Simulation summary

r2SCAN meta-GGA predicts that LaCrGe3 (space group P63/mmc) has an electronic DOS in a window of about ±0.2 eV centered on the Fermi energy of 0.405 states/eV per atom, a spin polarization near the Fermi level of 33.07 % and a largest on-site spin moment of 2.349 Bohr magnetons. In experiments on it, the ordered moment is 1.4 μB (hexagonal perovskite, for Cr, 5 K, neutron powder diffraction).

SevenNet-0+D3(BJ) (machine-learned potential) gives Pb2BiTaO6 (space group Amm2) (remark: without LO-TO splitting) a highest phonon wavenumber at q = 0 (without LO–TO splitting) of 784 cm⁻¹.

DFT (PBE) predicts that rhombohedral ordered LiTa$_{0.5}$Nb$_{0.5}$O$_{3}$ (space group R3) (-1.2% equibiaxial strain in (0001)) has a relative change in the (0001) interplanar spacing of 0.362 %.

PBE0@PBE gives rhombohedral ordered Mg$_{0.5}$Zn$_{0.5}$O (space group R3m) (-2.4% equibiaxial strain in (0001)) a theoretical minimum direct band gap of 4.237 eV. In the lab, Mg0.5Zn0.5O (alloy, P63mc) shows a band gap of 4.5 eV (film).

DFT-LDA gives rhombohedral C5 Mo1 Nb2 Ta2 (space group R-3m) an atomic volume of 10.7 Å^3/atom.

PET-OMAD-S (machine-learned potential) gives orthorhombic K1 Na2 S3 (space group Amm2) (+0.75% uniaxial deformation along [100]) an elastic strain energy of 0.128 meV per atom and a uniaxial stress (+ tensile, − compressive) of 0.219 GPa.

SevenNet-l3i5 (machine-learned potential) predicts that Hf2Zr3TaN6 (space group P3m1) (-4.5% biaxial strain in the (0001) plane) has an atomic volume of 11.0 Å^3/atom.

HSE06 hybrid DFT gives CuBiO2 (space group Immm) (-1.5% biaxial strain in the (010) plane) a theoretical minimum direct band gap of 1.697 eV.

DFT-LDA gives tetragonal Al2 Co1 Ru1 (space group P4/mmm) a cell parameter a of 2.893 angstrom, a cell parameter along the c axis of 5.753 angstrom, a mass density of 7.381 g/cc and an avg. NN distance r$_{NN}$ of 2.486 angstrom.

DFT (PBE) gives tetragonal ordered Mg$_{0.5}$Zn$_{0.5}$F$_{2}$ (space group P-42$_{1}$m) (-1% equibiaxial strain in (001)) an atomic volume of 11.6 Å^3/atom.

DFT (PBEsol) predicts that hexagonal Ag3 Au1 (space group P6$_{3}$/mmc) has an electronic DOS in a window of about ±0.2 eV centered on the Fermi energy of 0.299 states/eV per atom and a total-energy difference E − E_R-3m of -10.56 meV per atom.

MACE-MPA-0 (machine-learned potential) gives Fe4CoMn2Ni (space group R3m) an isotropic shear modulus μ (Hill approximation) of 70.86 GPa, a Hill-averaged Young's modulus of 181.9 GPa, an elastic stiffness c11 of 290.4 GPa, an elastic stiffness c12 of 86.70 GPa, an elastic stiffness c13 of 41.41 GPa and an elastic stiffness c33 of 341.2 GPa.

PET-OMat-S (machine-learned potential) gives tetragonal Ge2 Hf1 Si1 (space group P-4m2) a lowest zone-centre optic mode frequency (negative when imaginary) of 52.60 cm⁻¹.

DFT (PBE) gives monoclinic Ca1 P4 Pd4 Ta1 (space group C2/m) an electronic DOS in a window of about ±0.2 eV centered on the Fermi energy of 0.255 states/eV per atom.

DFT (PBE) gives tetragonal C2 Nb1 Ti1 (space group P4/mmm) a formation energy from the elements of -0.79 eV/atom.

DFT-LDA gives cubic ordered Ba$_{0.5}$Sr$_{0.5}$HfO$_{3}$ (space group Fm-3m) an effective mass of electrons of 0.47 m0.